First-principles data

1. Na2AuCoO4 (space group Pm), -2% biaxial strain in the (100) plane: DFT (PBEsol) maximum local spin moment 1.487 μ_B, E_strain 4.028 meV/atom, mean in-plane stress (negative in compression) -2.103 GPa
2. WZ gallium monoarsenide, (11-20)-plane biaxial strain: +3%: DFT-LDA V/N 23.5 Å3/atom; vs experiment: unstrained GaAs (F-43m): volume = 22.59 Å³/atom (diffraction)
3. Sc₄ZnC₂Pb (space group P-6m2): r2SCAN meta-GGA elastic constant C33 149.2 GPa, elastic constant C44 25.36 GPa, Hill-averaged Poisson ratio 0.283, speed of sound (longitudinal, polycrystalline) 5.146 km s⁻¹, speed of sound (shear waves, polycrystal) 2.830 km s⁻¹, Debye characteristic temperature from elastic data 358.0 K
4. Fe2MnNi (space group Fm-3m), on the lattice of Fe2MnPt: revTPSS DOS within ~0.2 eV of EF 1.126 states/eV per atom, mean magnitude of the group velocity on the Fermi surface 2.412 10⁵ m/s, spin polarization near the Fermi level -60.73 %, maximum local spin moment 3.037 μ_B
5. ZrNbMo₂Cr₄C₄ (space group I4mm), at 5 GPa: r2SCAN meta-GGA volumetric change -1.775 %
6. SnP4S7 (space group P-3m1): vdW-DF-cx V/N 18.5 Å3/atom
7. WAl₂Mo₂C₅ (space group R3m): GAM (remark: doubtful: it includes the strain energy of another functional's geometry) ΔHf 0.80 eV/atom
8. Zr₂Sn₃S₆Se₄ (space group P3m1): PET-OMat-S+D3(BJ) (machine-learned potential) compression modulus 39 GPa
9. In₄NAs₃ (space group P3m1), uniaxially strained by +2% along [0001]: HSE06 hybrid DFT V/N 25.2 Å3/atom
10. TiSnS₂Se₂ (space group Cm): rev-vdW-DF2 V/N 23.4 Å3/atom
11. C₆H₈N₂ (space group P2₁/c), at 1.5 GPa: G0W0+BSE lowest direct exciton binding energy 2.267 eV, index of refraction at 589 nm (excitons included) 1.783
12. La₃O (space group P6₃22), using the Y₃O cell parameters: PBEsol+U DOS within ~0.2 eV of EF 1.123 states/eV per atom